First-principles data

NpOs₂Si₂ in I4/mmm by MVS => density of states within about 0.2 eV of the Fermi energy 0.796 states/eV per atom, spin polarisation near the Fermi level 45.27 %, largest single-site spin moment (m_max) 3.233 μB
ordered Mn₂Ga₀.₅In₀.₅ in Cmmm by SevenNet-l3i5 (machine-learned potential) (remark: doubtful: it relaxed to a cell whose proportions differ from the given one's by over 8%) => frequency of the lowest Γ-point optical mode (negative values denote imaginary frequencies) 82.46 cm^-1
CuHgScTe3 in Cm by r2SCAN+SOC (remark: doubtful) => electron effective mass 0.85 m₀
LiTiRhGe in F-43m by PET-OMAD-S (machine-learned potential) (remark: without LO-TO splitting) => highest phonon wavenumber at q = 0 (without LO–TO splitting) 428 cm^-1
MgCd₂Zn₂O₅ in C222 by PBEsol => E_f -1.52 eV per atom
BeZn₃S₃Se in Cm by GW (G0W0 from HSE06) => calculated E_g^dir 4.174 eV
neptunium tetrachloride in I4₁/amd by PBEsol (remark: doubtful) => density of states within about 0.2 eV of the Fermi energy 1.439 states/eV per atom, spin polarisation near the Fermi level 100 %
Y₃PdCd₂ in P-3m1 by MACE-MPA-0 (machine-learned potential) => frequency of the lowest Γ-point optical mode (negative values denote imaginary frequencies) 29.99 cm^-1
nickel niobate in Cmmm by PBEsol (remark: not the ground state) => net magnetic moment μ 0.22 Bohr magnetons per atom
Cs₄F₃Br in Pmmm by SOGGA11 => calculated E_g^dir 3.543 eV
Na3BrI2 in Cc, P1 order with 56% unlike pairs by PBEsol+D3(BJ) (remark: doubtful) => direction-averaged hole mass m_h (harmonic mean) 2.041 m₀
Hf2VS2Se4 in P3m1 by rev-vdW-DF2 => D_calc 6.524 g cm⁻³, mean distance to the closest neighbouring atom 2.560 angstrom, cell length a 3.598 angstrom, cell length c 17.89 angstrom, average V-site bond length (6 nearest neighbors) 2.491 angstrom
Hf₃Ga₃Al₂ in Pmmm, keeping the Ti₃Ga₃Al₂ lattice by r2SCAN => density of states within about 0.2 eV of the Fermi energy 0.373 states/eV per atom, Voigt–Reuss–Hill shear modulus 104.3 GPa, Hill Young's modulus E_H 263.1 GPa, ν (Hill average) 0.261, polycrystalline longitudinal elastic wave velocity v_l 5.503 km s⁻¹, polycrystalline shear wave velocity 3.130 km s⁻¹
MnPd₅ in Amm2 by HSE06 (remark: doubtful: it includes the strain energy of another functional's geometry) => E_f -0.34 eV per atom
Ba2YNbO6 in Fm-3m, +2.4% biaxial strain in the (001) plane, other dimensions held by PBEsol => calculated band gap 2.88 eV [observed: unstrained Ba2YNbO6 (Fm-3m): band gap = 3.8 eV (powder, diffuse reflectance)]
KAgO₂ in C2/m by RPA@r2SCAN => E_f -0.73 eV per atom
TaIr₂ in Fd-3m by HSE06 => calculated band gap 0.00 eV
CsBiS₂ in R3m by HSE06 => calculated E_g^dir 2.264 eV, direction-averaged hole mass m_h (harmonic mean) 1.524 m₀, Voigt–Reuss–Hill shear modulus 20.75 GPa, Hill Young's modulus E_H 52.88 GPa, c11 67.57 GPa, c12 24.68 GPa [observed: CsBiS2 (β, CsSbS2 type, P21/c): band gap = 1.43 eV]
SrLaPt₂P₂ in P-3m1 by PBEsol => calculated band gap 0.00 eV
V₂Si in I4/mcm by rSCAN => density of states within about 0.2 eV of the Fermi energy 1.033 states/eV per atom
Au₂Cu₃ in R-3m, keeping the Au₂Ag₃ lattice by r2SCAN => density of states within about 0.2 eV of the Fermi energy 0.311 states/eV per atom
orthorhombic strontium stannate in Pnma, +1.8% [001]/[010] shear strain by r2SCAN+D3(BJ)-ATM => direction-averaged hole mass m_h (harmonic mean) 1.858 m₀, energy relative to the unstrained structure 1.200 meV per atom, τ_shear 1.620 GPa
ordered TiIn₀.₈Al₀.₂ in P4/mmm by MACE-MPA-0 (machine-learned potential) => Voigt–Reuss–Hill shear modulus 55.67 GPa, Hill Young's modulus E_H 140.9 GPa, c11 175.7 GPa, c12 44.67 GPa, c13 80.18 GPa, c33 141.1 GPa
Hf₂WS₂Se₄ in P3m1, uniaxial strain ε = +1.2% along [1-100] by rev-vdW-DF2 => cell length a 3.504 angstrom, cell length c 19.74 angstrom, D_calc 7.348 g cm⁻³, mean distance to the closest neighbouring atom 2.598 angstrom, shortest W–neighbor distance in the first coordination shell 2.493 angstrom, distance from W to its farthest first-shell neighbor 2.511 angstrom